Relaxed structures from a DFT study of interstitial Fe in CeO2 (Fm-3m)

They can include metastable forms and reference structures, such as a clean host or a free molecule. Learned potentials proposed many of the starting structures, and made any amorphous part.

A periodic cell (20 Ce, 1 Fe and 40 O atoms, charge +2, net moment 4 μB), relaxed in DD-RSH-CAM:
61
Lattice="-2.7188 5.4377 8.1565 8.1565 5.4377 2.7188 -8.1565 5.4377 -2.7188" pbc="T T T"
O -6.779 6.796 -1.38
O -4.064 4.09 -1.344
O -4.071 6.802 -1.347
Ce -2.702 2.721 -0.002
Ce -5.427 5.474 0.034
Ce -2.703 8.159 -0.003
O -1.329 4.083 1.335
O 1.391 4.086 1.34
O -1.337 6.795 1.343
O -1.334 9.516 1.341
O -4.053 4.088 1.362
O 4.089 4.085 1.37
O -6.794 6.825 1.394
O -4.039 6.795 1.367
O 1.361 6.794 1.373
O 4.081 6.797 1.378
O -4.046 9.525 1.372
O 1.375 9.522 1.374
Ce 0.03 2.72 2.527
Ce -2.674 5.418 2.724
Ce -5.281 8.146 2.727
Fe -8.14 8.159 2.716
Ce -0.016 8.16 2.694
Ce -2.68 10.901 2.718
Ce 2.731 5.41 2.75
O -6.86 9.442 4.029
O -9.486 9.493 4.038
O 1.326 4.009 4.118
O -1.304 4.054 4.113
O -4.051 6.792 4.083
O -1.344 6.816 4.063
O 1.385 6.789 4.08
O 4.103 6.799 4.082
O 6.816 6.79 4.057
O -4.077 9.523 4.087
O -1.355 9.531 4.062
O 1.383 9.502 4.08
O -4.047 12.233 4.064
O -1.263 12.313 4.122
Ce 0.004 5.589 5.436
Ce 2.765 8.151 5.412
Ce 0.029 10.729 5.434
Ce -10.854 10.844 5.398
Ce -5.444 10.855 5.432
Ce -2.843 13.61 5.423
Ce -2.732 8.167 5.459
O -4.071 6.793 6.788
O -1.35 6.816 6.789
O 1.388 6.787 6.807
O -4.07 9.519 6.788
O -1.351 9.529 6.789
O 1.377 9.501 6.806
O 4.084 9.527 6.787
O -4.077 12.23 6.779
O -1.293 12.309 6.752
O 1.338 12.264 6.757
Ce -2.698 10.907 8.12
Ce 2.707 10.899 8.146
Ce 0.049 8.158 8.176
Ce 0.003 13.598 8.342
O 4.072 9.523 9.503

A periodic cell (20 Ce, 1 Fe and 40 O atoms, charge +3, net moment 3 μB), relaxed in DD-RSH-CAM:
61
Lattice="-2.7188 5.4377 8.1565 8.1565 5.4377 2.7188 -8.1565 5.4377 -2.7188" pbc="T T T"
O -6.782 6.795 -1.404
Ce -2.703 2.721 -0.003
Ce -5.399 5.437 0.03
Ce -0.013 5.418 0.038
Ce -2.703 8.159 -0.003
O -4.043 4.057 1.347
O -1.299 4.064 1.316
O 1.342 6.79 1.319
O -1.371 9.492 1.34
O 1.41 4.09 1.392
O -6.667 6.63 1.37
O -4 6.794 1.366
O -1.336 6.772 1.356
O 4.05 6.817 1.398
O -4.11 9.519 1.362
O 1.378 9.522 1.399
O -7.048 9.193 1.499
Ce 0.037 2.679 2.516
Ce -2.682 5.434 2.728
Ce 2.765 5.46 2.676
Ce -5.276 8.03 2.725
Fe -8.14 8.159 2.713
Ce -0.019 8.154 2.684
Ce -2.767 10.829 2.66
O -7.08 9.214 3.909
O 1.379 6.671 4.046
O -1.444 4.225 4.124
O -3.992 6.8 4.089
O 4.078 6.777 4.066
O 6.761 6.766 4.115
O -1.327 6.929 4.076
O 1.372 9.377 4.096
O -4.162 9.517 4.088
O -1.385 9.638 4.054
O -9.615 9.69 4.064
O -3.962 12.24 4.063
O -1.045 12.54 4.238
Ce -0.083 5.652 5.436
Ce 2.764 8.097 5.413
Ce 0.116 10.665 5.434
Ce -2.847 13.725 5.426
Ce -2.731 8.221 5.457
Ce -5.355 10.927 5.492
O -1.073 12.565 6.649
O 1.479 12.091 6.748
O 1.418 6.678 6.816
O -4.081 6.823 6.803
O -1.339 6.942 6.773
O 1.36 9.387 6.793
O -4.045 9.54 6.804
O 4.026 9.519 6.78
O -6.729 9.553 6.753
O -1.346 9.648 6.823
O -4.012 12.235 6.789
O -6.752 12.265 6.811
Ce -2.725 5.445 8.122
Ce 2.714 10.885 8.141
Ce 0.052 8.164 8.187
Ce -0.004 13.638 8.352
O 1.369 9.546 9.514
O 4.033 9.523 9.504

A periodic cell (20 Ce, 1 Fe and 40 O atoms, charge +3, net moment 5 μB), relaxed in DD-RSH-CAM:
61
Lattice="-2.7188 5.4377 8.1565 8.1565 5.4377 2.7188 -8.1565 5.4377 -2.7188" pbc="T T T"
O -6.784 6.795 -1.401
O -4.053 6.819 -1.338
Ce -2.703 2.72 -0.004
Ce 0.003 5.442 0.011
Ce -5.411 5.452 0.035
Ce -2.703 8.16 -0.001
O -1.307 4.076 1.333
O -1.333 6.777 1.348
O 1.344 6.786 1.349
O -1.35 9.501 1.334
O -4.043 4.068 1.352
O 1.407 4.093 1.361
O 4.083 4.105 1.366
O -6.693 6.695 1.379
O -3.995 6.787 1.375
O 4.057 6.807 1.383
O -4.074 9.524 1.37
O 1.381 9.521 1.397
Ce 0.046 2.69 2.508
Ce -2.666 5.418 2.732
Ce 2.748 5.436 2.704
Ce -5.228 8.071 2.725
Fe -8.139 8.157 2.708
Ce -0.022 8.151 2.684
Ce -2.721 10.865 2.676
O -7.036 9.291 3.952
O 1.384 6.705 4.065
O -4.009 6.792 4.093
O 4.089 6.782 4.067
O 6.778 6.772 4.086
O -1.337 6.878 4.068
O 1.377 9.412 4.09
O -4.133 9.521 4.095
O -9.592 9.629 4.059
O -1.38 9.593 4.05
O -3.991 12.236 4.058
O 1.189 3.82 4.174
O -1.377 4.14 4.165
O -1.092 12.459 4.189
Ce -0.054 5.647 5.448
Ce 2.768 8.114 5.402
Ce 0.088 10.67 5.423
Ce -2.894 13.686 5.427
Ce -2.734 8.204 5.469
Ce -5.4 10.893 5.477
O 1.415 12.172 6.71
O -1.152 12.503 6.686
O 1.414 6.721 6.821
O -4.081 6.811 6.796
O -1.342 6.909 6.779
O 1.37 9.435 6.802
O -6.747 9.548 6.781
O -4.056 9.535 6.804
O 4.044 9.529 6.776
O -1.351 9.616 6.804
O -4.048 12.231 6.783
Ce -2.714 5.429 8.116
Ce 2.698 10.901 8.138
Ce 0.055 8.167 8.187
Ce -0.013 13.628 8.356
O 4.026 9.529 9.496

A periodic cell (20 Ce, 1 Fe and 40 O atoms, charge +3, net moment 5 μB), relaxed in DD-RSH-CAM with forces of up to 0.11 eV/Å left:
61
Lattice="-2.7188 5.4377 8.1565 8.1565 5.4377 2.7188 -8.1565 5.4377 -2.7188" pbc="T T T"
O -6.745 6.723 -1.328
O -4.022 6.889 -1.34
Ce -2.701 2.716 -0.001
Ce -5.391 5.418 -0.032
Ce -0.008 5.423 0.021
Ce -2.703 8.215 -0.002
O -4.058 4.033 1.294
O 1.354 4 1.271
O 1.341 6.725 1.326
O -1.385 6.891 1.338
O -1.325 4.194 1.431
O -4.101 6.749 1.356
O 4.095 6.914 1.392
O 1.399 9.438 1.434
O -3.967 9.469 1.374
O -1.298 9.616 1.367
O -6.909 7.082 1.518
Ce 0.065 2.741 2.509
Ce 2.743 5.436 2.741
Ce -2.762 5.506 2.655
Fe -8.159 7.946 2.707
Ce -0.021 8.138 2.687
Ce -5.223 8.231 2.69
Ce -2.63 10.924 2.748
O -7.079 9.147 3.787
O 1.495 4.265 3.981
O -1.38 6.6 4.04
O 6.817 6.914 4.044
O 4.107 6.747 4.108
O -4.062 6.917 4.051
O 1.346 6.952 4.097
O -1.356 9.318 4.086
O -4.123 9.634 4.112
O 1.408 9.632 4.072
O -1.281 12.035 4.076
O -4.059 12.354 4.099
O -9.62 9.698 4.159
O -1.053 3.724 4.35
Ce 0.017 5.577 5.433
Ce 2.783 8.13 5.39
Ce 0.021 10.573 5.439
Ce -2.748 8.132 5.478
Ce -5.362 10.946 5.497
Ce -2.913 13.673 5.464
O -1.216 12.514 6.642
O -6.796 9.628 6.717
O 1.412 6.591 6.829
O -4.073 6.749 6.764
O -1.312 6.948 6.77
O 1.39 9.31 6.782
O -1.373 9.63 6.796
O 4.154 9.633 6.763
O 1.322 12.02 6.81
O -4.022 12.188 6.794
O -4.064 9.472 6.856
Ce -2.707 5.437 8.127
Ce 2.666 10.925 8.127
Ce 0.056 8.132 8.181
Ce -0.029 13.608 8.354
O 3.999 9.473 9.5
O 1.331 9.613 9.505

A periodic cell (20 Ce, 1 Fe and 40 O atoms, charge +6, net moment 4 μB), relaxed in DD-RSH-CAM with forces of up to 0.14 eV/Å left:
61
Lattice="-2.7188 5.4377 8.1565 8.1565 5.4377 2.7188 -8.1565 5.4377 -2.7188" pbc="T T T"
O -6.544 6.294 -1.607
O -3.953 6.857 -1.227
Ce -2.682 8.124 0.033
Ce -2.686 2.671 0.06
Ce 0.006 5.35 0.072
Ce -5.365 5.518 0.226
O 1.238 9.214 1.061
O -4.064 4.019 1.3
O -6.771 6.854 1.313
O 1.372 3.82 1.417
O -1.349 4.101 1.398
O 1.39 6.549 1.4
O -1.337 6.826 1.374
O 4.13 6.769 1.438
O -4.072 9.427 1.393
O -1.389 9.557 1.403
O -4.061 6.742 1.451
Ce -2.683 5.42 2.722
Ce 7.832 5.451 2.711
Ce -5.366 8.104 2.698
Ce -0.042 2.724 2.783
Ce 2.785 5.347 2.787
Ce -0.093 8.122 2.774
Ce -2.753 10.86 2.759
O -1.371 6.747 4.025
O -7.081 9.224 3.985
O 1.338 9.573 3.973
O -1.321 3.989 4.083
O 1.385 4.113 4.088
O 4.107 6.734 4.128
O -4.076 6.853 4.089
O 1.375 6.877 4.128
O 6.802 6.864 4.086
O -1.429 9.434 4.096
O -4.19 9.574 4.104
O -9.531 10.145 4.066
O -1.389 12.149 4.087
O -4.132 12.313 4.136
Ce 0.029 5.475 5.154
Ce -2.845 8.178 5.38
Ce 2.791 8.193 5.362
Fe -8.245 10.619 5.381
Ce -0.051 10.803 5.397
Ce -2.714 13.562 5.407
Ce -5.223 10.984 5.589
O -7.095 9.639 6.539
O -4.134 6.743 6.785
O -1.396 7.085 6.764
O 1.419 9.262 6.761
O -4.149 9.459 6.845
O -1.335 9.568 6.842
O 4.133 9.555 6.752
O 1.378 11.989 6.79
O -3.964 12.174 6.834
O -1.327 12.318 6.767
O 1.095 6.29 7.09
Ce 2.785 10.776 8.1
Ce 0.082 8.275 8.232
Ce 0.074 13.094 8.23
O 4.088 9.422 9.497
O 1.368 9.568 9.505

A periodic cell (20 Ce and 40 O atoms), relaxed in HSE06:
60
Lattice="-2.7188 5.4377 8.1565 8.1565 5.4377 2.7188 -8.1565 5.4377 -2.7188" pbc="T T T"
O -6.796 6.783 -1.358
O -4.079 6.826 -1.36
Ce -0.001 0.008 0.002
Ce -2.72 2.73 0
Ce -5.439 5.446 0.003
Ce -2.72 8.162 0
O -4.079 4.066 1.357
O -1.36 4.112 1.362
O 1.357 4.065 1.356
O 4.078 4.109 1.361
O -6.801 6.83 1.361
O -4.08 6.781 1.361
O -1.36 6.826 1.359
O 1.357 6.783 1.358
O 4.078 6.829 1.361
O -4.077 9.501 1.36
O -1.36 9.547 1.358
O 1.361 9.503 1.363
Ce -0.002 2.729 2.718
Ce -2.717 5.445 2.72
Ce 2.719 5.445 2.717
Ce -5.437 8.164 2.72
Ce -0.001 8.167 2.72
Ce -2.721 10.886 2.719
O -1.358 4.063 4.083
O 1.361 4.11 4.075
O -4.076 6.828 4.077
O -1.36 6.783 4.079
O 1.358 6.828 4.077
O 4.077 6.783 4.079
O 6.796 6.829 4.077
O -9.52 9.548 4.082
O -6.8 9.501 4.073
O -4.081 9.548 4.082
O -1.362 9.502 4.076
O 1.357 9.547 4.08
O -1.362 12.219 4.077
O -4.082 12.266 4.08
Ce -0.001 5.445 5.438
Ce -2.719 8.166 5.438
Ce 2.718 8.165 5.438
Ce -5.44 10.883 5.436
Ce -0.001 10.883 5.437
Ce -2.72 13.601 5.437
O -4.078 6.783 6.797
O -1.36 6.828 6.798
O 1.358 6.783 6.797
O -6.798 9.55 6.795
O -4.078 9.503 6.799
O -1.359 9.547 6.796
O 1.361 9.502 6.799
O 4.079 9.549 6.794
O -4.078 12.219 6.796
O 1.36 12.219 6.799
O -1.357 12.268 6.796
Ce 0 8.167 8.156
Ce -2.719 10.883 8.154
Ce 2.72 10.886 8.156
Ce 0.001 13.605 8.158
O 4.075 9.501 9.515

A periodic cell (20 Ce, 1 Fe and 40 O atoms, charge +6, net moment 8 μB), relaxed in HSE06 with forces of up to 0.11 eV/Å left:
61
Lattice="-2.7188 5.4377 8.1565 8.1565 5.4377 2.7188 -8.1565 5.4377 -2.7188" pbc="T T T"
O -6.658 6.239 -1.511
O -4.086 6.891 -1.342
Ce -2.696 2.672 0.044
Ce -2.75 8.095 0
Ce -0.014 5.386 0.059
Ce -5.409 5.417 0.262
O -4.063 4.003 1.332
O -6.814 6.815 1.334
O 1.277 9.476 1.309
O 1.363 3.886 1.37
O -1.351 4.064 1.399
O -4.082 6.748 1.417
O 1.376 6.697 1.373
O -1.356 6.781 1.35
O 4.086 6.837 1.383
O -4.124 9.447 1.382
O -1.451 9.494 1.367
Ce -2.706 5.416 2.711
Ce 7.827 5.383 2.699
Ce -5.403 8.135 2.696
Ce -0.072 8.135 2.731
Ce -2.745 10.827 2.736
Ce -0.066 2.689 2.769
Ce 2.764 5.399 2.767
O 1.349 4.074 4.024
O -1.37 6.763 4.023
O -6.841 9.502 4.036
O -1.364 3.987 4.093
O 4.103 6.742 4.097
O -4.072 6.804 4.081
O 1.377 6.826 4.104
O 6.801 6.81 4.08
O -1.359 9.448 4.077
O -4.055 9.501 4.116
O 1.366 9.525 4.104
O -4.122 12.247 4.109
O -1.404 12.164 4.082
O -9.408 9.999 4.184
Ce 0.012 5.416 5.132
Ce -2.754 8.12 5.399
Ce 2.782 8.141 5.389
Ce -0.048 10.828 5.408
Ce -2.763 13.537 5.383
Fe -8.142 10.747 5.457
Ce -5.19 10.839 5.54
O -6.996 9.693 6.62
O 4.091 9.509 6.747
O -4.133 6.736 6.78
O -1.356 6.806 6.792
O 1.39 9.335 6.798
O -1.346 9.532 6.814
O 1.359 12.14 6.797
O -4.024 12.157 6.818
O -1.35 12.324 6.792
O -4.094 9.429 6.853
O 1.213 6.265 6.97
Ce 2.765 10.831 8.094
Ce 0.059 8.361 8.213
Ce 0.032 13.258 8.197
O 4.08 9.414 9.471
O 1.36 9.599 9.508

A periodic cell (20 Ce, 1 Fe and 40 O atoms, charge +5, net moment 7 μB), relaxed in HSE06:
61
Lattice="-2.7188 5.4377 8.1565 8.1565 5.4377 2.7188 -8.1565 5.4377 -2.7188" pbc="T T T"
O -6.795 6.708 -1.305
Ce -5.379 5.364 -0.089
Ce -2.719 2.688 -0.004
Ce -2.719 8.145 -0.004
Ce -0.059 5.363 0.083
O 1.37 9.437 1.215
O -4.067 4.036 1.274
O 1.357 6.708 1.298
O -1.396 6.784 1.343
O -1.34 9.522 1.347
O 4.059 4.086 1.365
O -4.123 6.713 1.362
O -4.048 9.446 1.366
O 1.348 4 1.5
O -1.366 4.057 1.46
O 4.058 6.77 1.467
O -7.072 7.093 1.633
Ce -0.039 2.562 2.507
Ce -2.735 5.447 2.69
Ce -0.035 8.196 2.65
Fe -8.153 8.317 2.716
Ce -2.719 10.862 2.725
Ce 2.776 5.425 2.773
Ce -5.191 8.069 2.773
O -6.915 9.394 3.783
O -9.531 9.655 3.811
O -1.489 12.207 3.923
O -1.351 6.797 4.032
O 6.817 6.769 3.962
O 1.379 6.949 4.028
O 1.377 9.659 3.978
O 4.091 6.748 4.112
O -3.977 6.782 4.065
O -4.103 9.511 4.142
O -1.346 9.466 4.12
O -4.18 12.219 4.086
O -1.238 3.955 4.375
O 1.379 4.217 4.352
Ce 0 5.854 5.436
Ce 2.748 8.194 5.378
Ce 0.001 10.72 5.434
Ce -2.963 13.505 5.377
Ce -2.747 8.194 5.491
Ce -5.422 10.885 5.461
O -1.084 12.531 6.513
O -6.791 9.495 6.692
O 1.347 9.467 6.749
O 4.105 9.511 6.727
O -4.092 6.748 6.756
O 1.351 6.799 6.838
O -1.379 6.95 6.84
O -4.032 12.15 6.789
O -6.761 12.222 6.807
O -4.09 9.473 6.875
O -1.378 9.659 6.892
O 1.487 12.207 6.942
Ce 2.718 10.863 8.143
Ce 0.034 8.197 8.22
Ce 0.037 13.439 8.361
O 4.049 9.446 9.501
Ce 5.378 10.861 10.815

A periodic cell (20 Ce, 1 Fe and 40 O atoms, charge +4, net moment 6 μB), relaxed in HSE06:
61
Lattice="-2.7188 5.4377 8.1565 8.1565 5.4377 2.7188 -8.1565 5.4377 -2.7188" pbc="T T T"
O -6.78 6.745 -1.275
Ce -5.377 5.391 -0.076
Ce -2.706 2.697 0.029
Ce -2.735 8.17 -0.003
Ce -0.054 5.389 0.056
O 1.374 9.466 1.203
O 1.336 4.005 1.338
O -4.057 4.071 1.315
O 1.332 6.718 1.319
O -1.422 6.836 1.339
O -1.332 9.569 1.343
O 4.049 4.071 1.365
O -4.164 6.759 1.359
O -4.042 9.472 1.385
O -1.356 4.117 1.471
O 4.083 6.775 1.482
O -7.098 7.155 1.685
Ce 0.019 2.682 2.545
Ce -0.04 8.219 2.64
Ce -2.756 5.495 2.692
Ce -2.703 10.904 2.727
Ce 2.709 5.392 2.783
Ce -5.253 8.161 2.766
Fe -8.193 8.344 2.792
O -9.569 9.676 3.749
O -1.338 6.785 4.027
O 6.845 6.828 3.987
O 1.385 7.003 4.032
O -6.99 9.303 3.951
O 1.373 9.705 3.973
O -1.488 12.203 3.96
O 1.357 4.268 4.075
O -3.998 6.843 4.052
O 4.103 6.78 4.132
O -1.351 9.461 4.093
O -4.122 9.552 4.144
O -4.181 12.247 4.091
O -1.242 3.952 4.355
Ce 0.072 5.796 5.375
Ce 2.759 8.21 5.384
Ce -0.005 10.74 5.435
Ce -2.976 13.514 5.382
Ce -2.731 8.188 5.477
Ce -5.442 10.869 5.467
O -1.111 12.542 6.561
O 1.341 9.43 6.74
O 4.101 9.548 6.75
O -4.067 6.752 6.766
O 1.373 6.75 6.81
O -1.347 6.943 6.822
O -6.776 9.505 6.777
O -1.389 9.67 6.819
O -6.761 12.221 6.789
O -4.045 12.154 6.79
O -4.081 9.471 6.875
O 1.457 12.121 6.954
Ce -2.767 5.465 8.115
Ce 0.033 8.184 8.18
Ce 2.71 10.869 8.157
Ce 0.083 13.455 8.394
O 4.039 9.454 9.516

A periodic cell (20 Ce, 1 Fe and 40 O atoms, charge +3, net moment 5 μB), relaxed in HSE06:
61
Lattice="-2.7188 5.4377 8.1565 8.1565 5.4377 2.7188 -8.1565 5.4377 -2.7188" pbc="T T T"
O -6.748 6.724 -1.304
Ce -2.718 2.681 -0.003
Ce -5.386 5.385 -0.047
Ce -0.051 5.385 0.041
Ce -2.719 8.173 -0.003
O -4.069 4.045 1.301
O 1.325 4.001 1.322
O 1.31 6.724 1.298
O -1.313 9.531 1.343
O -1.369 4.107 1.413
O 4.032 4.093 1.371
O -4.148 6.745 1.351
O -1.423 6.811 1.353
O 1.394 9.439 1.391
O -4.005 9.466 1.378
O 4.052 6.822 1.452
O -7.046 7.096 1.625
Ce -0.005 2.673 2.514
Ce -2.75 5.468 2.676
Fe -8.156 8.238 2.716
Ce -5.236 8.168 2.737
Ce -0.038 8.166 2.679
Ce -2.681 10.895 2.721
Ce 2.701 5.402 2.771
O -7.013 9.251 3.884
O 6.824 6.822 3.98
O -4.013 6.858 4.039
O -1.43 12.09 3.958
O 1.432 4.232 4.061
O -1.369 6.686 4.052
O 4.085 6.763 4.126
O 1.344 6.949 4.067
O -1.355 9.383 4.097
O -4.126 9.572 4.125
O -9.589 9.67 4.089
O 1.385 9.659 4.054
O -4.143 12.296 4.111
O -1.143 3.813 4.267
Ce 0 5.68 5.435
Ce 2.75 8.162 5.397
Ce 0 10.693 5.435
Ce -2.921 13.605 5.414
Ce -2.749 8.162 5.473
Ce -5.406 10.906 5.474
O -1.11 12.534 6.526
O -4.085 6.763 6.743
O -6.787 9.545 6.738
O 4.126 9.572 6.745
O 1.369 6.686 6.818
O -1.343 6.95 6.802
O 1.355 9.383 6.771
O -4.088 9.483 6.849
O -1.385 9.659 6.816
O -6.734 12.249 6.798
O -4.008 12.182 6.801
O 1.431 12.09 6.912
Ce -2.702 5.402 8.098
Ce 2.681 10.893 8.149
Ce 0.039 8.166 8.19
Ce 0.004 13.548 8.356
O 4.005 9.465 9.491

A periodic cell (20 Ce, 1 Fe and 40 O atoms, net moment 2 μB), relaxed in HSE06 with forces of up to 0.12 eV/Å left:
61
Lattice="-2.7188 5.4377 8.1565 8.1565 5.4377 2.7188 -8.1565 5.4377 -2.7188" pbc="T T T"
O -6.831 6.834 -1.421
Ce -2.72 2.72 0.002
Ce -5.442 5.455 0.018
Ce -2.718 8.157 0
O -1.335 4.09 1.33
O 1.377 4.092 1.342
O -1.329 6.793 1.342
O 1.307 9.483 1.321
O -4.023 4.035 1.41
O 4.076 4.088 1.377
O -4.012 6.833 1.406
O 1.364 6.781 1.362
O 4.078 6.78 1.39
O -4.071 9.531 1.368
O -1.375 9.519 1.355
O -6.886 6.879 1.454
Ce 0.004 2.722 2.6
Ce -2.702 5.418 2.719
Ce 2.715 5.418 2.74
Fe -8.16 8.154 2.709
Ce -5.33 8.157 2.73
Ce -0.015 8.157 2.692
Ce -2.703 10.896 2.719
O -9.487 9.478 4.015
O -6.838 9.48 4.023
O -1.329 4.045 4.084
O 1.334 4.063 4.091
O -4.069 6.788 4.105
O -1.365 6.805 4.051
O 1.366 6.792 4.059
O 4.076 6.786 4.089
O 6.785 6.787 4.059
O -4.08 9.522 4.09
O -1.385 9.511 4.067
O 1.315 9.458 4.124
O -4.104 12.228 4.073
O -1.363 12.262 4.093
Ce 0.002 5.541 5.424
Ce 2.732 8.156 5.42
Ce -0.004 10.764 5.435
Ce -5.461 10.86 5.438
Ce -2.83 13.593 5.426
Ce -2.737 8.155 5.451
O -6.746 12.279 6.747
O -4.083 6.799 6.8
O -1.371 6.797 6.771
O 1.354 6.801 6.777
O -6.747 9.479 6.764
O -4.059 9.52 6.789
O -1.359 9.502 6.796
O 1.364 9.511 6.826
O 4.066 9.525 6.808
O -4.068 12.226 6.794
O -1.318 12.265 6.753
O 1.34 12.258 6.808
Ce -2.706 10.894 8.134
Ce -2.709 16.294 8.131
Ce 0.024 8.152 8.173
Ce 2.694 10.893 8.158
Ce 0 13.59 8.261
O 4.066 9.524 9.521

A periodic cell (20 Ce, 1 Fe and 40 O atoms, charge +6, net moment 2 μB), relaxed in DD-RSH-CAM with forces of up to 0.14 eV/Å left:
61
Lattice="-2.7188 5.4377 8.1565 8.1565 5.4377 2.7188 -8.1565 5.4377 -2.7188" pbc="T T T"
O -6.542 6.331 -1.613
O -3.95 6.87 -1.234
Ce -2.678 8.127 0.036
Ce -2.69 2.669 0.058
Ce 0 5.346 0.068
Ce -5.368 5.521 0.233
O 1.273 9.224 1.084
O -4.066 4.02 1.305
O -6.775 6.853 1.309
O 1.371 3.832 1.413
O -1.35 4.094 1.396
O 1.388 6.55 1.401
O -4.063 6.744 1.446
O -1.337 6.818 1.374
O 4.125 6.778 1.429
O -4.064 9.429 1.393
O -1.366 9.551 1.392
Ce -2.686 5.419 2.718
Ce 7.839 5.451 2.707
Ce -5.368 8.106 2.695
Ce -0.039 2.719 2.774
Ce 2.781 5.353 2.789
Ce -0.083 8.107 2.771
Ce -2.75 10.857 2.757
O -1.37 6.736 4.029
O -7.057 9.22 3.988
O 1.344 9.569 3.982
O -1.323 3.983 4.08
O 1.385 4.109 4.08
O 4.108 6.736 4.122
O -4.081 6.851 4.083
O 1.373 6.872 4.136
O 6.799 6.857 4.085
O -1.425 9.432 4.084
O -4.188 9.576 4.1
O -9.524 10.105 4.08
O -1.392 12.151 4.087
O -4.135 12.316 4.137
Ce 0.027 5.454 5.161
Ce -2.849 8.187 5.365
Ce 2.79 8.194 5.361
Fe -8.257 10.617 5.403
Ce -0.051 10.799 5.395
Ce -2.716 13.564 5.412
Ce -5.229 10.981 5.583
O -7.118 9.647 6.57
O -4.123 6.739 6.783
O -1.387 7.161 6.76
O 1.425 9.264 6.769
O -4.161 9.457 6.837
O -1.346 9.55 6.83
O 4.133 9.555 6.756
O 1.372 11.995 6.783
O -3.97 12.177 6.833
O -1.331 12.293 6.775
O 1.083 6.266 7.092
Ce 2.782 10.783 8.101
Ce 0.088 8.275 8.247
Ce 0.065 13.096 8.222
O 4.085 9.427 9.495
O 1.372 9.577 9.513

A periodic cell (20 Ce, 1 Fe and 40 O atoms, charge +5, net moment 3 μB), relaxed in DD-RSH-CAM:
61
Lattice="-2.7188 5.4377 8.1565 8.1565 5.4377 2.7188 -8.1565 5.4377 -2.7188" pbc="T T T"
O -6.808 6.698 -1.299
O -4.042 6.809 -1.347
Ce -5.375 5.354 -0.101
Ce -2.721 2.689 -0.003
Ce -2.717 8.143 -0.006
Ce -0.066 5.353 0.092
O 1.365 9.427 1.21
O -4.064 4.007 1.279
O 1.368 6.697 1.291
O -1.396 6.812 1.339
O -4.062 9.415 1.345
O -1.36 4.078 1.45
O -4.125 6.683 1.376
O -1.351 9.552 1.36
O 1.353 3.989 1.507
O 4.062 6.79 1.472
O -7.088 7.122 1.647
Ce -0.049 2.563 2.509
Ce -0.035 8.202 2.649
Ce -2.734 5.455 2.697
Fe -8.151 8.331 2.719
Ce -2.725 10.86 2.727
Ce 2.794 5.427 2.757
Ce -5.187 8.068 2.78
O -6.91 9.369 3.783
O -9.504 9.676 3.861
O -1.493 12.174 3.92
O -1.346 6.779 4.024
O 6.812 6.792 3.959
O 1.374 6.967 4.035
O 1.381 9.681 3.974
O 4.09 6.718 4.113
O -3.974 6.807 4.07
O -1.336 9.441 4.13
O -4.098 9.533 4.127
O -4.184 12.245 4.08
O 1.368 4.239 4.325
O -1.235 3.924 4.379
Ce 0 5.859 5.434
Ce 2.749 8.195 5.374
Ce -0.001 10.711 5.433
Ce -2.966 13.502 5.365
Ce -2.75 8.195 5.495
Ce -5.425 10.891 5.451
O -1.069 12.559 6.5
O 1.337 9.445 6.737
O -6.799 9.515 6.702
O 4.101 9.533 6.739
O -4.094 6.719 6.756
O 1.345 6.784 6.843
O -1.378 6.967 6.832
O -4.03 12.12 6.773
O -4.095 9.443 6.869
O -1.383 9.68 6.896
O 1.49 12.18 6.947
Ce 2.724 10.86 8.139
Ce 0.034 8.203 8.22
Ce 0.044 13.435 8.364
O 4.067 9.416 9.518
O 1.351 9.55 9.508
Ce 5.358 10.866 10.834

A periodic cell (20 Ce, 1 Fe and 40 O atoms, charge +4, net moment 2 μB), relaxed in DD-RSH-CAM:
61
Lattice="-2.7188 5.4377 8.1565 8.1565 5.4377 2.7188 -8.1565 5.4377 -2.7188" pbc="T T T"
O -6.763 6.663 -1.278
Ce -5.351 5.328 -0.117
Ce -2.718 2.633 -0.001
Ce -2.72 8.158 -0.003
Ce -0.087 5.327 0.11
O -4.06 3.976 1.297
O 1.324 6.663 1.273
O -1.442 6.826 1.346
O -4.137 9.394 1.335
O 1.356 9.393 1.26
O -1.366 9.547 1.344
O -1.374 4.079 1.42
O 4.083 4.11 1.369
O -4.181 6.666 1.372
O 1.364 3.956 1.452
O 4.037 6.788 1.486
O -7.184 7.338 1.764
Ce -0.05 2.583 2.532
Ce -0.056 8.208 2.649
Ce -2.771 5.465 2.669
Fe -8.157 8.666 2.715
Ce -2.726 10.837 2.711
Ce 2.714 5.417 2.776
Ce -5.252 8.092 2.788
O -9.326 9.767 3.826
O 6.84 6.786 3.946
O -1.46 11.966 3.923
O -1.375 6.707 4.017
O 1.388 7.047 4.014
O -6.918 9.097 3.987
O 1.382 9.806 4.001
O 4.081 6.689 4.118
O -3.998 6.855 4.059
O -1.337 9.337 4.122
O -4.119 9.566 4.12
O -4.158 12.292 4.092
O -1.239 3.658 4.162
O 1.168 4.329 4.323
Ce 0 5.901 5.435
Ce 2.762 8.201 5.399
Ce 0 10.808 5.435
Ce -2.904 13.531 5.362
Ce -2.759 8.202 5.471
Ce -5.385 10.901 5.482
O -0.974 12.776 6.386
O 1.337 9.338 6.746
O -6.782 9.516 6.731
O 4.119 9.568 6.75
O -4.08 6.688 6.753
O -3.975 12.104 6.779
O -6.714 12.263 6.803
O 1.376 6.708 6.853
O -1.386 7.047 6.856
O -4.096 9.412 6.853
O -1.383 9.806 6.868
O 1.459 11.966 6.947
Ce -2.711 5.415 8.094
Ce 0.056 8.207 8.222
Ce 2.725 10.836 8.159
Ce 0.049 13.457 8.337
O 4.137 9.393 9.535
